First-principles data

AgAlTe2 (P-421m) | DFT (r2SCAN) | formation energy: -0.2 eV/atom
BiSb3S2Te4 (Cm) | revPBE+D3(BJ) (remark: doubtful: it includes the strain energy of another functional's geometry) | formation energy: -0.2 eV/atom
CdAs (Fm-3m) | LAK (remark: doubtful: it includes the strain energy of another functional's geometry) | formation energy: 0.2 eV/atom
SnIn2O5 (Pnma) | DFT-PBEsol | formation energy: -1.5 eV/atom
Ta3Ti3C4N2 (P4mm) | PET-OMat-S (machine-learned potential) | formation energy: -1.0 eV/atom
Sr6CGeO2 (Imm2) | MACE-MPA-0 (machine-learned potential) | formation energy: -1.1 eV/atom
TiSi2 (Fm-3m) | DFT (LDA) (remark: doubtful: it includes the strain energy of another functional's geometry) | formation energy: 0.1 eV/atom [expt.: TiSi2 (Fddd): formation enthalpy = -171 kJ/mol (solute-solvent drop calorimetry)]
zinc-blende Si0.5Ge0.5 | DFT (r2SCAN) | formation energy: 0.0 eV/atom
ScP2S4I (P4/mmm) | DFT-PBEsol | formation energy: -0.5 eV/atom
WTaS2Se2 (P-6m2) | DFT (r2SCAN) (remark: doubtful: it includes the strain energy of another functional's geometry) | formation energy: -0.9 eV/atom
SnO2 (tin dioxide) (P6222) | PBE+D3(BJ) | formation energy: -1.0 eV/atom [expt.: SnO2 (rutile, P42/mnm): formation enthalpy = -138.8 kcal/mol, or -2.006 eV/atom]
Zr2SrSnO6 (Amm2) | DFT-PBEsol | formation energy: -2.9 eV/atom
WSeTe (P-6m2) | optB88-vdW | formation energy: -0.3 eV/atom
NbTiN2 (P2/m) | DFT-PBEsol (remark: doubtful: it includes the strain energy of another functional's geometry) | formation energy: -1.8 eV/atom
NiNbSi (P4222) | DFT (r2SCAN) (remark: doubtful: it includes the strain energy of another functional's geometry) | formation energy: -0.1 eV/atom
CaMnSnO4 (Imma) | DFT (LDA) | formation energy: -2.3 eV/atom
B2NP (R3m) | DFT-PBE | formation energy: -0.3 eV/atom
Zr2SrPbO6 (Fm-3m) | DFT-PBEsol | formation energy: -3.0 eV/atom
Co2NiSi6 (Immm) | SevenNet-l3i5 (machine-learned potential) | formation energy: -0.5 eV/atom
ordered InP0.75Sb0.25 (P3m1) | optB88-vdW | formation energy: -0.1 eV/atom
Re3Al (R-3m) | TPSS (remark: doubtful: it includes the strain energy of another functional's geometry) | formation energy: 0.1 eV/atom
GaAlN2 (C2/m) | DFT (r2SCAN) | formation energy: -1.0 eV/atom
GaAlPSb (R3m) | rev-vdW-DF2 | formation energy: -0.2 eV/atom
In3NP2 (P3m1) | PBEsol+D3(BJ) | formation energy: 0.0 eV/atom